[DFT-LDA] wurtzite gallium phosphide [P6_3mc]: bulk elastic modulus = 92 GPa [experiment: GaP (F-43m): bulk modulus = 89.8 GPa (adiabatic, ultrasonic)]
[PET-MAD-S 1.6 (machine-learned potential)] GeHf2C2Sn [Imm2]: bulk elastic modulus = 120 GPa
[MACE-MPA-0 (machine-learned potential)] Ti2Nb3N5 [R-3m]: bulk elastic modulus = 293 GPa
[SevenNet-0 (machine-learned potential)] Ga4AlAs5 [Imm2]: bulk elastic modulus = 60 GPa
[PET-OMat-S (machine-learned potential)] trimanganese silicide (Mn3Si) [Pm-3m], on the lattice of Ni3Si: bulk elastic modulus = 295 GPa
[PET-OMAD-S (machine-learned potential)] HfSnTe4 [Imma]: bulk elastic modulus = 26 GPa
[r2SCAN+rVV10] BaCaTi2O6 [P4mm]: bulk elastic modulus = 133 GPa
[MACE-MPA-0+D3(BJ) (machine-learned potential)] In3GaSe2S2 [P3m1]: bulk elastic modulus = 31 GPa
[DFT (PBE)] In5ScN6 [Pmm2]: bulk elastic modulus = 124 GPa
[MACE-MPA-0 (machine-learned potential)] AgCuCr2Se4 [Cm]: bulk elastic modulus = 67 GPa
[PET-OMAD-S (machine-learned potential)] NaLuAg8Sb4 [C2/m]: bulk elastic modulus = 66 GPa
[SevenNet-l3i5 (machine-learned potential)] HfZrSe4 [P2_1/m]: bulk elastic modulus = 65 GPa
[r2SCAN meta-GGA] rock-salt zirconium nitride: bulk elastic modulus = 264 GPa [experiment: bulk modulus = 248 GPa]
[SevenNet-0 (machine-learned potential)] NiCuIn [P3m1]: bulk elastic modulus = 122 GPa
[PET-OMAD-S (machine-learned potential)] Cs2TlGaF6 [Fm-3m]: bulk elastic modulus = 42 GPa
[PBE+D3(BJ)] vanadium pentoxide (V2O5) [P-1]: bulk elastic modulus = 59 GPa [experiment: V2O5 (Pmmn): bulk modulus = 50 GPa]
[MACE-MPA-0 (machine-learned potential)] V3InO6 [R3] (remark: doubtful): bulk elastic modulus = 46 GPa
[DFT (PBE)] sperrylite (platinum diarsenide): bulk elastic modulus = 133 GPa [experiment: bulk modulus = 224 GPa (cubic pyrite, powder, synchrotron X-ray diffraction in diamond anvil cell)]
[SevenNet-l3i5 (machine-learned potential)] K2O6BrCl [Cm]: bulk elastic modulus = 16 GPa
[SevenNet-l3i5 (machine-learned potential)] Fe5NiO8 [F-43m]: bulk elastic modulus = 94 GPa
[PBE+D3(BJ)] CdHgSe2 [P-4m2]: bulk elastic modulus = 49 GPa
[r2SCAN meta-GGA] KLaSn2O6 [Pmm2]: bulk elastic modulus = 168 GPa
[SevenNet-0 (machine-learned potential)] Sc2BiAlO6 [R3]: bulk elastic modulus = 152 GPa
[MACE-MPA-0 (machine-learned potential)] NbTaRuCo5 [Pmm2]: bulk elastic modulus = 241 GPa
[DFT (PBEsol)] NbV [Pm-3m]: bulk elastic modulus = 185 GPa [experiment: NbV (alloy, Im-3m): bulk modulus = 153.8 GPa (from elastic constants measured by in-situ neutron diffraction)]
[PET-MAD-S 1.6 (machine-learned potential)] ZrHf2NbN4 [Cmmm]: bulk elastic modulus = 229 GPa
[EAM (force field)] Fe2Co2PtNi7 [Pmm2]: bulk elastic modulus = 176 GPa
[PET-OMat-S (machine-learned potential)] CoPt3Ge2Si2 [Pm]: bulk elastic modulus = 154 GPa
[PET-OMat-S (machine-learned potential)] In2AlAs2Sb [Imm2]: bulk elastic modulus = 48 GPa
[PET-OMat-S (machine-learned potential)] IrAgCu [P3m1]: bulk elastic modulus = 174 GPa
[DFT (PBEsol)] CdBe4SSe4 [Imm2]: bulk elastic modulus = 75 GPa
[MACE-MPA-0 (machine-learned potential)] Ni2InSn [Fm-3m]: bulk elastic modulus = 109 GPa